Computed values

InTe-I; r2SCAN+rVV10; volume: 32 Å³ per atom; vs measured: InTe (Fm-3m): volume = 29.22 Å³/atom (diffraction)
Zr6RuSb2 (space group P-62m), wavelength: 633, thickness: 10; r²SCAN; least plasma energy over polarisations: 2.01 eV; ratio of the second-greatest to the greatest of the three principal plasma energies: 0.46; reflectance at 633 nm: 54 %; plasmonic quality −ε1/ε2 at 633 nm: 0.00; lightness L*: 77; redness a*: 0.00
Sr2SnSeS3 (space group Ama2); a fit to the RPA's screening (on r2SCAN's bands); inverse range of the screening: 1.22 Å⁻¹
RbPb₂Br₅ (space group I4/mcm, tetragonal); r2SCAN+rVV10; magnetic moment: 0.0 μB per atom
Li₂PtO₃ (space group C2/m, monoclinic), temperature: 300, grain: 20; Boltzmann equation in r2SCAN; mean lattice thermal conductivity at 300 K by the Boltzmann equation in r2SCAN: 4.06 W/(m K); lattice thermal conductivity in its worst direction at 300 K by the Boltzmann equation in r2SCAN: 2.92 W/(m K); ratio of the best direction's lattice thermal conductivity to the worst's at 300 K by the Boltzmann equation in r2SCAN: 1.59; mean width of the phonons, as a share of their frequency, at 300 K by the Boltzmann equation in r2SCAN: 5.1 %; lattice thermal conductivity in r2SCAN at 300 K in grains of 20 nm: 2.3 W/(m K)
BaPtSe₆ (space group R-3, rhombohedral); r2SCAN+rVV10; static dielectric constant: 16
SrLa₂Ti₃O₁₀ (space group Cmcm, orthorhombic); HSE06; calculated least direct gap: 3.65 eV
CuInGeSe₄ (space group I-4, tetragonal); r2SCAN+rVV10; volume: 24 Å³ per atom
CuPSe (space group Cmc2₁, orthorhombic); HSE06; calculated band gap: 1.2 eV
Cs₂MgCl₄ (space group Pnma, orthorhombic); r2SCAN+rVV10; density: 3.08 g/cm³; energy above competing phases: 30 meV/atom; cohesive energy: 3.55 eV/atom
skutterudite Sn₃Ir₂Te₃; r2SCAN, of the electrons alone, at long wavelengths; birefringence: 0.005; refractive index: 4.007
Sr₂Cd₂P₂Te (space group R-3m, rhombohedral); r2SCAN+rVV10; formation energy: -1.1 eV per atom
Rb₂K₂BeAs₂ (space group R-3m, rhombohedral); HSE06; calculated band gap: 1.5 eV
Na₂CeP₂ (space group P-3m1, trigonal); r²SCAN; magnetic moment: 0.0 μB per atom
Li₂PtH₄ (space group I4/mmm, tetragonal); G0W0 with spin-orbit coupling; calculated band gap: 3.6 eV
BaSrPt (space group F-43m, cubic); r²SCAN; magnetic moment: 0.0 μB per atom
NaSrPt (space group Pnma), wavelength: 633, thickness: 10; PBEsol, for the best-conducting or the mean polarisation (remark: above a zero of ε1 at 1.42 eV that is too damped to count); energy of the lowest plasmon for the best-conducting or the mean polarisation: 7.57 eV
KNaBi₂ (space group P4/mmm, tetragonal); r2SCAN+rVV10, from the Fermi surface; mean plasma frequency: 6.67 eV
AlPSe₄ (space group I222, orthorhombic); r2SCAN+rVV10; magnetic moment: 0.0 μB per atom
YbTh (space group Pm-3m, cubic); r2SCAN+rVV10; formation energy: 0.1 eV per atom
Ca₂Zn₂I (space group P6₃/mmc, hexagonal); r2SCAN+rVV10; magnetic moment: 0.0 μB per atom
NaAu₂Al (space group P6₃/mmc, hexagonal); r2SCAN+rVV10; volume: 19 Å³ per atom
Pb₅Bi₂O₄F₈ (space group I4/mmm, tetragonal); r2SCAN+rVV10; formation energy: -2.1 eV per atom
TaNCl (space group Pmmn); r2SCAN+rVV10; width of the clear window above the lowest plasmon: 0.64 eV; width of the hyperbolic range of photon energy: 2.70 eV; chroma C*: 3; lightness L*: 73; redness a*: -2; yellowness b*: 3